Calculated properties

According to MACE-MPA-0 (machine-learned potential), CdNiOS (P4/nmm) (remark: without LO-TO splitting) has a maximum zone-center phonon frequency (no LO-TO splitting) of 546 cm⁻¹.
According to r2SCAN, Li3AsSe4 (P-43m) has a D_calc of 3.586 g/cc, an average nearest-neighbor distance ⟨dNN⟩ of 2.416 Å, a lattice parameter a of 5.755 Å and a mean Li-site bond distance (CN = 4) of 2.548 Å.
At the PBEsol level, Sn3STe2 (Cm) shows an E_form of -0.34 eV per atom.
At the LDA+U level, CuSeO3 (P-1) (at 8 GPa) (remark: not the ground state) shows an average volume per atom of 10.3 Å3/atom. Experimentally, CuSeO3 (P21/c) at ambient pressure has a volume of 13.36 Å³/atom (diffraction).
At the vdW-DF3-opt1 level, strontium orthogermanate (P2_1/m) shows a theoretical VBM–CBM gap of 3.67 eV.
At the r2SCAN level, Mg3ZnTe4 (I-42m) shows an average volume per atom of 32.5 Å3/atom.
According to LDA, Ba3S2Se (P-3m1) has a lowest Γ-point phonon frequency excluding acoustic modes (imaginary reported as negative) of 66.65 cm⁻¹.
According to rSCAN, NaHBrI (Pm) (remark: doubtful: it includes the strain energy of another functional's geometry) has an E_form of -0.94 eV per atom.
According to LDA, Ba2Sb (Fm-3m) has a K0 of 29 GPa.
According to HSE06, Ag2GaBO4 (I-4) (biaxial ε∥ = +0.75%, (001) plane) has an average volume per atom of 11.3 Å3/atom.
At the PET-OMat-S (machine-learned potential) level, Hg8S6SeTe (R3m) shows a lowest Γ-point phonon frequency excluding acoustic modes (imaginary reported as negative) of 12.99 cm⁻¹.
According to HSE06, AgSbSe (Pnma) has a theoretical VBM–CBM gap of 0.62 eV.